| Crystal | Space group | System | Theory | Remark | Result | experiment |
|---|---|---|---|---|---|---|
| Ru2RhNi2Al5 | P4mm | neutral Ru vacancy (8-fold site), 40-atom cell | r2SCAN-L | - | density of states N(E) averaged over approximately EF ± 0.4 eV 0.406 states/eV per atom | - |
| BaPdInSn₂ | - | (100)-oriented film, ~10 Å thick, indexed on the ordered crystal's axes, outermost In replaced by Ga | PBEsol | - | density of states N(E) averaged over approximately EF ± 0.2 eV 0.596 states/eV per atom | - |
| Ca2SCl2 | R-3m | - | HSE06+D3(BJ) | - | compression modulus 30 GPa | - |
| Rh4Ni | I4/m | (101) surface, 9.4 Å film | HSE06 | - | WF 4.5 eV | - |
| tetragonal Cs₄K₄TeSe₃ | I4mm, no. 107 | - | PBEsol | - | isotropic shear modulus μ (Hill approximation) 6.42 GPa; Hill-averaged Young's modulus 16.90 GPa; ω_max(Γ) of the simulation cell 156.0 cm⁻¹; mixing energy relative to CsKSe and CsKTe in the P4/nmm structure 6.316 meV atom⁻¹; Hill-averaged Poisson ratio 0.316; longitudinal sound velocity vl (polycrystalline) 2.564 km s⁻¹ | - |
| D022 VPt₃ | - | (100) slab, d_slab = 7.7 Å | LDA | - | magnetic moment per atom 0.1 μ_B/atom | - |
| monoclinic SbTeBr | C2/m, no. 12 | As atom occupying a Te lattice site, 1-in-12 replacement | r2SCAN+D3(BJ) | - | unit-cell parameter a 15.00 angstrom; cell parameter along the b axis 4.139 angstrom; unit-cell parameter c 7.179 angstrom; average distance from the impurity site to the 3 nearest atoms 2.701 angstrom; relative variation of the volume per atom -1.489 % | - |
| tetragonal V₈Zn | I4/mmm, no. 139 | Cr atom occupying a vanadium lattice site (next to 12 V and 2 Zn), 1-in-24 replacement | LDA | doubtful: it includes the strain energy of another functional's geometry | energy of substitution 0.1 eV | - |
| TaMoSe4 | Pmma | P substituting for Se (next to 2 Mo and 1 Ta), 1 in 16 | rVV10 | - | density of states N(E) averaged over approximately EF ± 0.4 eV 0.577 states/eV per atom | - |
| Sr2Ag4ZnSn3 | C222 | Ba substituting for Sr, 1 in 6 | PET-OMat-S (machine-learned potential) | - | energy of substitution -0.1 eV | - |
| monoclinic AgGa₂Al₃ | C2/m, no. 12 | (010) slab, d_slab = 8.7 Å | mBEEF | - | WF 4.2 eV | - |
| monoclinic HfZrI₄Cl₂ | C2, no. 5 | - | MACE-MPA-0 (machine-learned potential) | doubtful: it includes the strain energy of another functional's geometry | formation energy from the elements -1.3 eV atom⁻¹ | - |
| tetragonal TiAu₄ | I4/m, no. 87 | (100) slab, d_slab = 6.5 Å | r2SCAN | - | density of states N(E) averaged over approximately EF ± 0.2 eV 0.680 states/eV per atom | - |
| Mo3Ge2Si4 | I4/mmm | (101) surface, 9.6 Å film | BEEF-vdW | - | density of states N(E) averaged over approximately EF ± 0.2 eV 0.449 states/eV per atom | - |
| hexagonal SnO₂ (stannic oxide) | P6₃22, no. 182 | - | SevenNet-0 (machine-learned potential) | - | volume per atom 25 A^3/atom | SnO2 (P42/mnm): volume 11.92 Å³/atom (diffraction) |
| TaRh2Al | P4/mmm | (110) surface, 10.2 Å film | PET-OMAD-S (machine-learned potential) | - | E_surf 2.4 J/m2 | - |
| tetragonal Zr₅Cu₂Al | I4/mmm, no. 139 | (100) slab, d_slab = 4.3 Å | HSEsol | doubtful: it includes the strain energy of another functional's geometry | E_surf 1.7 J/m2 | - |
| trigonal CoAuCuSn₃ | P3̄m1, no. 164 | (101̄0) slab, d_slab = 10.6 Å | r2SCAN+rVV10 | - | density of states N(E) averaged over approximately EF ± 0.2 eV 0.575 states/eV per atom | - |
| tetragonal Ti₄MnRh₃ | P4/mmm, no. 123 | - | PBEsol | - | compression modulus 209 GPa | - |
| monoclinic K₂ZrF₆ (potassium fluorozirconate) | C2/c, no. 15 | - | HISS | - | calculated energy gap 9.2 eV | - |
| orthorhombic Al₃Sb₂As | Cmcm, no. 63 | - | r2SCAN | - | volume per atom 22 A^3/atom | - |
| orthorhombic K₂NaAlP₂ | Ibam, no. 72 | Hg atom occupying a Na lattice site, 10% Hg substitution | RS-DDH | - | calculated largest gap near EF 1.055 eV; net spin magnetization integrated over the cell 1 Bohr magnetons; max. atomic spin moment ms 0.183 Bohr magnetons | - |
| tetragonal Ba₄Sr₄Ca₅ | I4/m, no. 87 | - | r2SCAN+D3(BJ) | - | density of states N(E) averaged over approximately EF ± 0.4 eV 1.392 states/eV per atom | - |
| tetragonal KTl₂TaSe₄ | I4̄2m, no. 121 | neutral Tl-on-Ta antisite, 32-atom simulation cell, with respect to the elemental phases | PBEsol | - | defect formation enthalpy ΔHf 3.5 eV | - |
| trigonal HfTi₄S₄Se₆ | P3m1, no. 156 | - | WC | doubtful: it includes the strain energy of another functional's geometry | formation energy from the elements -1.3 eV atom⁻¹ | - |
| Cd4STe3 | Cm | - | PBEsol | - | unit-cell parameter a 7.719 angstrom; cell parameter along the b axis 4.467 angstrom; unit-cell parameter c 14.80 angstrom; calculated density 5.713 g/cm3; average distance from each atom to its closest neighbor 2.692 angstrom; mean S–neighbor distance (4 nearest neighbors) 2.616 angstrom | - |
| trigonal CaAu₂AgZn₂ | P3̄m1, no. 164 | - | PBEsol | - | compression modulus 76 GPa | - |
| orthorhombic ZrTi₂Co₃Cu₆ | Fmmm, no. 69 | - | HSE06 | - | calculated energy gap 0.0 eV | - |
| orthorhombic Cs₂KMoBr₃Cl₃ | Fmm2, no. 42 | - | optPBE-vdW | - | magnetic moment per atom 0.3 μ_B/atom | - |
| orthorhombic Y₃ScBiTe₃ | Amm2, no. 38 | - | PBEsol | - | density of states N(E) averaged over approximately EF ± 0.4 eV 0.547 states/eV per atom; isotropic shear modulus μ (Hill approximation) 29.87 GPa; Hill-averaged Young's modulus 77.96 GPa; ω_max(Γ) of the simulation cell 185.5 cm⁻¹; mixing energy relative to Sc₄BiTe₃ and Y₄BiTe₃ in the Cmmm structure 6.403 meV atom⁻¹; Hill-averaged Poisson ratio 0.305 | - |
| orthorhombic Rb₂Mg₃GeP₄ | C222, no. 21 | neutral He interstitial defect, 30-atom simulation cell, with respect to the elemental phases | SCAN | doubtful: it includes the strain energy of another functional's geometry | defect formation enthalpy ΔHf 0.4 eV | - |
| triclinic SnTiO₃ | P1̄, no. 2 | - | HSE06 | - | calculated largest gap near EF 3.476 eV; calculated gap between the highest occupied and lowest unoccupied levels 3.476 eV | SnTiO3 (R-3): band gap 1.82 eV (powder, diffuse reflectance) |